With DFT-PBEsol, we obtain for CoNi7Si3Ge [Pm] (+2.4% uniaxial strain along [001]) a longest distance from Co to its first shell of neighbours of 2.669 Å and a mean transverse strain of -0.818 %.

With PET-OMat-S (machine-learned potential), we obtain for Cd3Mg2S4Se [R3m] a bulk modulus of 52 GPa.

With DFT-PBE, we obtain for AlGaNP [Pmm2, #25] (remark: doubtful) a density of states within about 0.2 eV of the Fermi level of 0.035 states/eV per atom.

Calculations on Sn3CGe2 [I-4m2] (+1.5% uniaxial strain along [110]) with DFT-PBEsol yield a density of states within about 0.2 eV of the Fermi level of 0.167 states/eV per atom, an energy relative to the unstrained cell of 1.099 meV/atom and a uniaxial stress, positive in tension of 1.065 GPa.

Calculations on AuBiOSe [R3m] with DFT-PBEsol yield a density of 10.89 g/cm³, a mean distance to the nearest neighbour of 2.486 Å, a lattice constant a of 3.957 Å, a lattice constant c of 16.90 Å and a mean distance from the O site to its 6 nearest neighbours of 2.614 Å.

With DFT-r2SCAN, we obtain for NaCl-type CsCl (at 3 GPa) (remark: without LO-TO splitting) a highest zone-center phonon of 139 cm-1. As measured, CsCl (Pm-3m) has a highest zone-centre phonon of 101 cm⁻¹ (film, far-infrared transmission).

With DFT-PBEsol, we obtain for delafossite AgLuO2 [R-3m, #166] (remark: without LO-TO splitting) a highest zone-center phonon of 620 cm-1.

Calculations on Sn2Fe [Fmmm, #69] with WC yield a density of states within about 0.4 eV of the Fermi level of 0.567 states/eV per atom and a largest spin moment on one atom of 1.845 μB. Experimentally, Sn2Fe (tetragonal, I4/mcm) has an ordered moment of 1.6 μB (for Fe, neutron diffraction).

Calculations on AgCoBr2 [R3m, #160] with DFT-PBEsol yield a density of 5.647 g/cm³, a mean distance to the nearest neighbour of 2.443 Å, a lattice constant a of 3.932 Å and a mean distance from the Co site to its 4 nearest neighbours of 2.390 Å.

Calculations on AgNS2 [Imm2, #44] with PBE+D3(BJ) yield a volume of 18 Å³/atom.

Calculations on ZnSiN2 [P3m1, #156] with DFT-PBEsol yield a volume of 10 Å³/atom.

With revPBE, we obtain for Fe4AsP [P4mm] (-1.2% biaxial strain in the (001) plane) a magnetic moment of 0.0 μB/atom.

Calculations on Al5P4As [Cm, #8] with GFN1-xTB (tight binding) yield an elastic Debye temperature of 448.6 K.

With rVV10, we obtain for W2SeTe3 [P3m1, #156] (+3.6% biaxial strain in the (0001) plane) a lowest optical phonon at the zone centre (negative if imaginary) of 20.06 cm⁻¹.

Calculations on TiW2ZrSi4 [Pm, #6] with DFT-PBEsol yield a lattice constant a of 4.895 Å, a lattice constant b of 3.948 Å, a lattice constant c of 6.140 Å, a density of 8.666 g/cm³, a mean distance to the nearest neighbour of 2.513 Å and a β of the conventional cell of 91.09 °.

With HSE06@PBE, we obtain for GeBi2Sb2Te7 [P3m1, #156] (-3% biaxial strain in the (0001) plane) a theoretical smallest direct gap of 0.633 eV.

Calculations on SiC [Pmma, #51] with DFT-PBE yield a volume of 11 Å³/atom. As measured, SiC (R3m) has a volume of 10.33 Å³/atom (diffraction).

Calculations on HgCdTe2 [P-4m2, #115] (-2% uniaxial strain along [100]) with PET-MAD-S 1.6 (machine-learned potential) yield a volume of 35 Å³/atom.

Calculations on Nb3TaS8 [Cmmm, #65] with DFT-PBEsol yield a formation energy of -1.0 eV/atom.

Calculations on BiSbTe3 [R3m, #160] with DFT (LDA) yield a volume of 31 Å³/atom.

Calculations on NiBr2 [R-3m, #166] with r2SCAN0 yield a largest spin moment on one atom of 1.659 μB. Experiment gives it an ordered moment of 2 μB (for Ni).

Calculations on SrVOF4 [Fdd2] with PBE+U yield a lattice constant a of 7.913 Å, a lattice constant b of 27.14 Å and a lattice constant c of 7.244 Å.

Calculations on SiSn [P6_3mc, #186] with DFT-PBE yield a formation energy of 0.2 eV/atom.

With DFT-PBE, we obtain for AlCd [Fd-3m, #227] (remark: doubtful) a density of states within about 0.2 eV of the Fermi level of 0.354 states/eV per atom.